DFT results

| compound | space group | case | functional | remark | volume [Å³ per atom] | experimental value |
|---|---|---|---|---|---|---|
| Ir2Ni | No. 71 | - | DFT (LDA) | - | 12.6 | - |
| B2Al4AsSb5 | No. 156 | - | Hartree-Fock | - | 25.3 | - |
| Ta3Mo | No. 129 | - | DFT (LDA) | - | 16.6 | - |
| IrSiTe | No. 14 | - | DFT-r2SCAN | - | 19.4 | - |
| VFeF6 | No. 148 | -1% (0001) biaxial strain | DFT-r2SCAN | - | 12.4 | - |
| Co4NbV3 | No. 139 | - | HSEsol | - | 11.6 | - |
| ZnZr2Sn | No. 139 | - | DFT (LDA) | - | 19.0 | - |
| Cd2Hg2SeTe3 | No. 25 | - | DFT-r2SCAN | - | 33.7 | - |
| Cd3Zn4O7 | R3m | - | DFT-r2SCAN | - | 13.6 | - |
| SiC | Imm2 | at 4 GPa | PET-MAD-S 1.6 (machine-learned potential) | - | 11.0 | SiC (R3m) at ambient pressure: volume 10.33 Å³/atom (diffraction) |
| B19 WIr | - | -0.75% (010) biaxial strain | r²SCAN+rVV10 | - | 14.7 | unstrained WIr (Pmma): volume 14.78 Å³/atom (diffraction) |
| La2PtSe | No. 166 | - | rev-vdW-DF2 | - | 28.7 | - |
| MgCdSeS | No. 25 | - | DFT-PBEsol | - | 20.0 | - |
| Zn3PI3 | No. 6 | uniaxially strained by -1.2% along [100] | DFT (LDA) | - | 27.9 | - |
| ZrTi2AgN | No. 123 | uniaxially strained by +2% along [110] | PET-OMAD-S (machine-learned potential) | - | 15.1 | - |
| V2WRh | No. 123 | - | PET-OMat-S (machine-learned potential) | - | 14.3 | - |
| YNi4In | No. 216 | - | DFT (LDA) | - | 13.5 | - |
| Ba2SrV2O8 | No. 166 | - | OFR2 | - | 15.1 | - |
| Zr2PdAu3 | No. 99 | - | r²SCAN+SOC | - | 18.2 | - |
| AlBNP | P3m1 | - | r²SCAN-L | - | 11.4 | - |
| IrPdCuGa | No. 216 | pressure: 10 GPa | MS2 | - | 12.8 | - |
| InGaAsSb | No. 99 | - | SevenNet-0 (machine-learned potential) | - | 26.9 | - |
| InY2AlN4 | No. 82 | - | DFT (LDA) | - | 14.7 | - |
| Mn3N | No. 182 | - | DFT-HSE06 | not the ground state; doubtful | 14.1 | - |
| PtBa | No. 194 | - | DFT (LDA) | - | 28.4 | volume 30.01 Å³/atom (293 K, diffraction) |
| Mn2B | No. 140 | - | AM05 | - | 8.5 | volume 9.29 Å³/atom (diffraction) |
| V3Cu | No. 65 | - | DFT-r2SCAN | - | 12.8 | - |
| CaMg3Sb2N6 | P1 | - | DFT-PBEsol | - | 14.3 | - |
| B2NP | Pmn21 | -2.25% uniaxial strain along [010] | DFT-PBEsol | - | 8.4 | - |
| ZrMoS4 | No. 59 | uniaxially strained by +2.4% along [100] | HSE06+D3(BJ) | - | 18.9 | - |
| BaIr2Cd | No. 166 | - | rMS-RPBEl | - | 26.2 | - |
| InAl2B2N5 | No. 44 | - | DFT-PBEsol | - | 9.2 | - |